{"compound": "WTiC2", "space_group": "Pmm2", "method": "optB88-vdW", "DOS within ~0.4 eV of EF [states/eV per atom]": 0.758}
{"compound": "Fe3Pt", "space_group": "I4/mmm", "system": "(1 0 0) slab, film thickness 7.3 Å", "method": "HISS", "remark": "doubtful: the run may have ended in a false, metastable or unconverged electronic or spin state", "DOS within ~0.2 eV of EF [states/eV per atom]": 0.267, "spin polarisation of the electronic states near the Fermi level [%]": -7.79, "largest local magnetic moment (spin contribution) [μB]": 3.457}
{"compound": "ScMoO2", "space_group": "R-3m", "method": "r2SCAN", "enthalpy of formation [eV/atom]": -2.31}
{"compound": "Hf2Nb4CN5", "space_group": "P3m1", "method": "r²SCAN+SOC", "DOS within ~0.4 eV of EF [states/eV per atom]": 0.298}
{"compound": "MoCoNi2Si5", "space_group": "Imm2", "system": "(100) surface, 3.8 Å film", "method": "r2SCAN", "specific surface energy [J/m^2]": 1.75}
{"compound": "MgSeO4", "space_group": "I-4", "system": "point defect As(O), sublattice concentration 1/16", "method": "TPSS", "net magnetic moment of the simulation cell (spin only) [μB]": 1, "largest local magnetic moment (spin contribution) [μB]": 0.406}
{"compound": "CuIn2AsS2", "space_group": "I-4m2", "system": "(1 0 0) slab, film thickness 8.1 Å", "method": "rev-vdW-DF2", "CBM depth below vacuum [eV]": 4.68}
{"compound": "Mg2Pd2Ag9Au3", "space_group": "Amm2", "method": "r2SCAN", "D_calc [g/cm3]": 11.14, "Au–neighbour distance averaged over the 12 closest atoms [angstrom]": 2.904, "Ag–neighbour distance averaged over the 12 closest atoms [angstrom]": 2.888}
{"compound": "NbCuAl", "space_group": "I4mm", "system": "(1 0 0) slab, film thickness 8.6 Å", "method": "r2SCAN", "average nearest-neighbour interatomic distance [angstrom]": 2.529, "slab thickness d between the centres of the outermost atoms [angstrom]": 7.111, "minimum nearest-neighbour distance [angstrom]": 2.444}
{"compound": "FeIr3", "space_group": "Pm-3m", "system": "point defect Pt(Ir), 4.17% Pt-doped", "method": "r2SCAN", "DOS within ~0.4 eV of EF [states/eV per atom]": 0.840, "spin polarisation of the electronic states near the Fermi level [%]": 21.92}
{"compound": "scheelite-type LaAsO4", "method": "HSE06", "length of lattice vector a [angstrom]": 5.182, "lattice constant c [angstrom]": 11.87, "experiment": "a = 5.169 Å (X-ray diffraction)"}
{"compound": "LaW2Si2C", "space_group": "P4/mmm", "system": "Bi substituting for Si, 1 in 8", "method": "PBEsol", "substitution energy E_sub [eV]": 2.31}
{"compound": "Sc3Ru3Ge2Si", "space_group": "P-62m", "method": "PBEsol", "softest optical mode frequency at q = 0 (negative if unstable) [cm-1]": 133.0}
{"compound": "CoCrP2", "space_group": "Pmc21", "system": "neutral point defect V(Co), vs. pure elements, 32 atoms/cell", "method": "r2SCAN", "remark": "doubtful", "E_f [eV]": 1.60}
{"compound": "Ta2CrFe3", "space_group": "R-3m", "method": "r2SCAN", "total magnetic moment per atom [μ_B/atom]": 1.23}
{"compound": "NdY3S6", "space_group": "P21/m", "method": "PBEsol", "average volume per atom [Å³/atom]": 22.8}
{"compound": "CoAuIn3", "space_group": "P3m1", "system": "(11-20) surface, 6.7 Å film", "method": "r²SCAN+rVV10", "electron work function [eV]": 4.45}
{"compound": "Ru2Pt3", "space_group": "R-3m", "system": "Ag substituting for Pt (next to 12 Pt), 1 in 21", "method": "PBEsol", "substitution energy E_sub [eV]": 0.28}
{"compound": "LaZnAl2Si", "space_group": "I4mm", "system": "point defect Hf(La), sublattice concentration 1/9", "method": "optB88-vdW", "DOS within ~0.4 eV of EF [states/eV per atom]": 0.470}
{"compound": "La4GeAsS2", "space_group": "P2/m", "system": "neutral Ge-on-S antisite (site 1 of 2), 32-atom cell", "method": "LDA", "DOS within ~0.4 eV of EF [states/eV per atom]": 0.282}
{"compound": "InNbO4", "space_group": "I41/a", "method": "r2SCAN", "remark": "doubtful: the cell is unstable against strain in DFT", "single-crystal elastic constant C11 [GPa]": 267.0, "single-crystal elastic constant C12 [GPa]": 193.6, "single-crystal elastic constant C13 [GPa]": 91.07, "single-crystal elastic constant C33 [GPa]": 190.7, "single-crystal elastic constant C44 [GPa]": 9.11}
{"compound": "NaPrO2", "space_group": "I41/amd", "system": "(001) surface, 5.4 Å film", "method": "r²SCAN+SOC", "largest local magnetic moment (spin contribution) [μB]": 1.852, "largest single-atom μ_orb (magnitude) [μB]": 0.239}
{"compound": "BiInO3", "space_group": "Pnma", "system": "point defect Ge(Bi), sublattice concentration 1/8", "method": "r²SCAN+D3(BJ)-ATM", "net magnetic moment of the simulation cell (spin only) [μB]": 1, "largest local magnetic moment (spin contribution) [μB]": 0.166}
{"compound": "YPd5Si", "space_group": "P4/mmm", "method": "LAK", "DOS within ~0.4 eV of EF [states/eV per atom]": 0.164}
{"compound": "Y2O3", "system": "(001) film, about 13 Å thick", "method": "r2SCAN", "ionization potential [eV]": 4.18}
{"compound": "K4InBr4Cl", "space_group": "I4/m", "method": "PET-OMAD-S (machine-learned potential)", "Hill-averaged shear modulus GH [GPa]": 7.31, "VRH-averaged elastic modulus E [GPa]": 18.96, "single-crystal elastic constant C11 [GPa]": 32.81, "single-crystal elastic constant C12 [GPa]": 9.38, "single-crystal elastic constant C13 [GPa]": 4.82, "single-crystal elastic constant C33 [GPa]": 36.13}
{"compound": "Mg5AgSn4", "space_group": "P4/mmm", "system": "(110) surface, 4.7 Å film", "method": "WC", "remark": "doubtful: it includes the strain energy of another functional's geometry", "specific surface energy [J/m^2]": 0.69}
{"compound": "geikielite (MgTiO3)", "space_group": "R-3", "system": "(10-11) slab, film thickness 8.3 Å", "method": "HISS", "calculated E_gap [eV]": 5.86, "experiment": "bulk MgTiO3 (geikielite, R-3): band gap 3.7 eV"}
{"compound": "PtGaSi", "space_group": "P4/nmm", "method": "r2SCAN", "DOS within ~0.4 eV of EF [states/eV per atom]": 0.305}
{"compound": "SrBiO3", "space_group": "R3", "method": "DD-r²SCANH", "calculated max. energy gap near EF [eV]": 3.449, "calculated electronic gap between occupied and empty levels [eV]": 3.449}
{"compound": "Y2Mn3NiSi4", "space_group": "P-4m2", "method": "HSE06", "DOS within ~0.4 eV of EF [states/eV per atom]": 0.288, "spin polarisation of the electronic states near the Fermi level [%]": -15.73, "largest local magnetic moment (spin contribution) [μB]": 4.057}
{"compound": "Sr6Pt2Au", "space_group": "P-31m", "method": "PET-MAD-S 1.6 (machine-learned potential)", "average volume per atom [Å³/atom]": 39.2}